[DFT-PBE] NbW3Se6Te2 (Pm) (remark: doubtful): density of states within about 0.4 eV of the Fermi energy = 0.280 states/eV per atom
[DFT-PBEsol] Zr2Hf5C7 (I4/mmm), -3% isotropic strain within the (001) plane: density of states within about 0.4 eV of the Fermi energy = 0.149 states/eV per atom, E_strain = 46.38 meV atom⁻¹, half-trace of the in-plane stress tensor (compression negative) = -21.34 GPa
[DFT (r2SCAN)] Ti2NbZrO8 (C222) (remark: doubtful: the average over energy may be far from the value at the Fermi level itself, and can even change the other way): density of states within about 0.4 eV of the Fermi energy = 0.290 states/eV per atom
[DFT-PBE] W5B2Si (I4/mcm): density of states within about 0.4 eV of the Fermi energy = 0.521 states/eV per atom
[GFN1-xTB (tight binding)] ordered Sn0.25Si1.75GeC (P3m1), -1.6% isotropic strain within the (0001) plane: density of states within about 0.4 eV of the Fermi energy = 0.118 states/eV per atom, E_strain = 5.744 meV atom⁻¹, half-trace of the in-plane stress tensor (compression negative) = -3.205 GPa
[SCAN] V4GaS8 (F-43m): density of states within about 0.4 eV of the Fermi energy = 0.323 states/eV per atom, spin polarisation in the vicinity of the Fermi level = -26.17 %, largest local magnetic moment (spin contribution) = 1.310 Bohr magnetons [lab value: V4GaS8 (rhombohedral lacunar spinel, R3m): ordered moment 0.22 μB (for V, 1.5 K, powder neutron diffraction)]
[DFT-PBE] Ni3Pd2Pt3Si4 (Pm), +1% [001] uniaxial strain: density of states within about 0.4 eV of the Fermi energy = 0.214 states/eV per atom, E_strain = 0.658 meV atom⁻¹, uniaxial stress (+ tensile, − compressive) = 1.558 GPa
[DFT-PBEsol] alpha-tin monoxide (P4/nmm), relaxed from Cmce: density of states within about 0.4 eV of the Fermi energy = 0.046 states/eV per atom
[r2SCAN+rVV10] InBN2 (R3) (remark: doubtful): density of states within about 0.4 eV of the Fermi energy = 0.049 states/eV per atom
[SCAN] CrN (I4/mmm) (remark: doubtful): density of states within about 0.4 eV of the Fermi energy = 0.068 states/eV per atom
[optB88-vdW] VNbTa2Ti2C6 (Amm2), uniaxial ε_[001] = -4.5%, ε⊥ = 0: density of states within about 0.4 eV of the Fermi energy = 0.384 states/eV per atom
[DFT (LDA)] cobalt aluminide (R-3m), (10-11)-layered antiferromagnetic order: density of states within about 0.4 eV of the Fermi energy = 1.088 states/eV per atom, largest local magnetic moment (spin contribution) = 0.001 Bohr magnetons
[DFT-PBE] ordered ZrSe1.2Te0.8 (P3m1): density of states within about 0.4 eV of the Fermi energy = 0.244 states/eV per atom
[DFT-PBEsol] Cu3Ba2ScO7 (Pmmm), pressurized to 8 GPa: density of states within about 0.4 eV of the Fermi energy = 0.280 states/eV per atom
[DFT (LDA)] Mo2W5N7 (P-6m2), +3% shear deformation between [0001] and [11-20]: density of states within about 0.4 eV of the Fermi energy = 0.518 states/eV per atom
[DFT (r2SCAN)] Mg4As2O9 (P-3), 25% unlike-species pairs, P-3 ordering: density of states within about 0.4 eV of the Fermi energy = 0.468 states/eV per atom
[DFT-PBEsol] AlCoCu2 (P-3m1), -0.75% [0001] uniaxial strain: density of states within about 0.4 eV of the Fermi energy = 0.713 states/eV per atom, largest local magnetic moment (spin contribution) = 1.740 Bohr magnetons
[DFT-PBEsol] TiSn3S4Se4 (C2/m), -1.2% uniaxial strain along [001]: density of states within about 0.4 eV of the Fermi energy = 0.271 states/eV per atom, E_strain = 0.965 meV atom⁻¹, uniaxial stress (+ tensile, − compressive) = -0.780 GPa
[DFT-PBEsol] defect pyrochlore W2CsO6 (remark: doubtful: the average over energy may be far from the value at the Fermi level itself, and can even change the other way): density of states within about 0.4 eV of the Fermi energy = 0.507 states/eV per atom
[AM05] Pd2MnSb (P4/mmm), ferromagnetically ordered: density of states within about 0.4 eV of the Fermi energy = 0.665 states/eV per atom, spin polarisation in the vicinity of the Fermi level = -11.13 %, largest local magnetic moment (spin contribution) = 3.902 Bohr magnetons [lab value: Pd2MnSb (Fm-3m): ordered moment 4.4 μB (for Mn, magnetic and neutron diffraction study)]
[PBE+D3(BJ)] K4Sb3 (Cmcm): density of states within about 0.4 eV of the Fermi energy = 0.337 states/eV per atom
[DFT-PBE] ordered Pd2Ge0.5Si0.5 (Pmmn): density of states within about 0.4 eV of the Fermi energy = 0.469 states/eV per atom
[DFT-PBE] InCuO (Cmme): density of states within about 0.4 eV of the Fermi energy = 0.165 states/eV per atom
[DFT-PBE] VTi2HfS8 (Pmmm), -1% isotropic strain within the (100) plane (remark: doubtful: the average over energy may be far from the value at the Fermi level itself, and can even change the other way): density of states within about 0.4 eV of the Fermi energy = 0.379 states/eV per atom, spin polarisation in the vicinity of the Fermi level = 57.60 %